DFT results

Q: What does PBEsol, at 300 K with vibrations give for tetragonal CuSiP₂ (space group I4̄2d)?
A: The finite-temperature volume V at 300 K (DFT-PBEsol, vibrations included) is 17.60 Å³ per atom.

Q: What does r2SCAN+rVV10 give for KBa4BiP2 (space group I4/mcm)?
A: The crystallographic density Dx is 4.74 g/cm³, the decomposition energy (negative if stable) is 33 meV per atom and the cohesive energy (E_coh) is 3.54 eV/atom.

Q: What does HSE06 give for Li3TiSbO6 (space group C2)?
A: The theoretical direct band gap is 4.83 eV.

Task: estimate the rev-vdW-DF2 result for monoclinic Ca(OCN)₂ (space group C2/m).
Answer: crystallographic density Dx 2.03 g/cm³ and decomposition energy (negative if stable) 165 meV per atom

Task: estimate the r2SCAN result for hexagonal Hf₂AlB₂ (space group P6̄m2).
Answer: mean atomic volume 13.9 Å³ per atom

Task: estimate the HSE06 result for trigonal Rb₂OTe (space group P31m).
Answer: theoretical direct band gap 3.24 eV

Task: estimate the r2SCAN result for monoclinic Rb₃NaV₂O₇ (space group C2/m).
Answer: mean atomic volume 17.5 Å³ per atom

Q: What does anisotropic Eliashberg theory in PBEsol give for tetragonal LaYTe (space group I4/mmm)?
A: The anisotropic Eliashberg Tc is 7.3 K.

Task: estimate the HSE06 result for FeOCl-type scandium oxychloride.
Answer: static dielectric constant 7.4

Q: What does r2SCAN+rVV10, from the optical spectrum give for trigonal NiPo₂ (space group P3̄m1)?
A: The conduction-electron plasma energy is 5.40 eV.

Q: What does r2SCAN give for cubic Zr₂CoCu (space group Fm3̄m)?
A: The crystallographic density Dx is 7.46 g/cm³, the decomposition energy (negative if stable) is 43 meV per atom, the cohesive energy (E_coh) is 5.20 eV/atom and the Fermi-level density of states is 0.64 per eV per atom.

Measurements on K2Pd(OH)6 (R-3) find a density of 3.18 g/cm³ (X-ray density, X-ray diffraction).
Q: What does r2SCAN+rVV10 give for K2Pd(OH)6 (space group R-3)?
A: The crystallographic density Dx is 3.28 g/cm³, the decomposition energy (negative if stable) is -32 meV per atom and the cohesive energy (E_coh) is 3.71 eV/atom.

Task: estimate the DD-r2SCANH result for orthorhombic sodium metasilicate (Na₂SiO₃) (space group Cmc2₁).
Answer: theoretical bandgap energy 8.41 eV

Task: estimate the r2SCAN result for Yb3Ag11 (space group Amm2).
Answer: mean atomic volume 19.7 Å³ per atom

Q: What does r2SCAN+rVV10 give for LiSrAs (space group Pnma)?
A: The highest hole effective mass in any crystal direction is 0.967 m₀, the vertical energy spacing from the valence band edge to the next band below is 0.11 eV and the limited electron density-of-states effective mass is 0.65 m₀.

Q: What does r2SCAN give for rhombohedral NaInSeS (space group R3m)?
A: The CBM effective mass is 0.40 m₀.

Task: estimate the a learned potential, quasi-harmonic to first order, on a structure that the potential relaxed and DFT didn't result for orthorhombic Pt₂AlNbO₈ (space group Imm2).
Answer: MLIP-predicted CLTE at T = 300 K, averaged over the three axes 3.1 ppm/K, mean linear thermal expansion coefficient from 300 to 1000 K predicted by a machine-learning potential 4.5 ppm/K, thermodynamic Grüneisen parameter at 300 K computed with a machine-learned interatomic potential 0.82, (∂P/∂T)_V at 300 K from a machine-learned interatomic potential 2.24 MPa/K, lattice thermal expansion coefficient (1/a)(da/dT) at 300 K with an ML potential 1.8 ppm/K and linear thermal expansion coefficient along the b axis at 300 K from a machine-learned potential 4.3 ppm/K

Task: estimate the r2SCAN result for monoclinic Hf₃GeO₈ (space group P2).
Answer: hydrostatic piezoelectric coefficient dh 3.2 pC/N, minimum principal piezoelectric strain coefficient for a field along the polar axis -0.3 pC/N, highest piezoelectric charge constant in shear 67.4 pC/N and maximum thickness-shear electromechanical coupling coefficient k² 34.4 %

Task: estimate the PBE result for LaCeSi4 (space group P6/mmm).
Answer: crystallographic density Dx 5.24 g/cm³, decomposition energy (negative if stable) 21 meV per atom, cohesive energy (E_coh) 5.11 eV/atom and Fermi-level density of states 0.95 per eV per atom

When Zr3O (R-3c) is measured, the volume is 17.83 Å³/atom (diffraction).
Q: What does r2SCAN give for trigonal Zr₃O (space group P3̄1m)?
A: The mean atomic volume is 18.1 Å³ per atom.

Task: estimate the r2SCAN result for monoclinic lutetium oxyfluoride.
Answer: theoretical bandgap energy 5.21 eV

Experiment gives Mg2GeO4 (spinel, Fd-3m) an optical gap of 5.1 eV (film, spectroscopic ellipsometry).
Q: What does HSE06 give for orthorhombic magnesium orthogermanate (Mg₂GeO₄) (space group Imma)?
A: The theoretical bandgap energy is 4.97 eV.

Task: estimate the r2SCAN result for tetragonal Sr₃O(O₂)₂ (space group I4/mmm).
Answer: net magnetic moment μ 0.00 Bohr magnetons per atom

Q: What does r2SCAN+rVV10 give for K4Lu3SbSe8 (space group R-3m)?
A: The net magnetic moment μ is 0.00 Bohr magnetons per atom.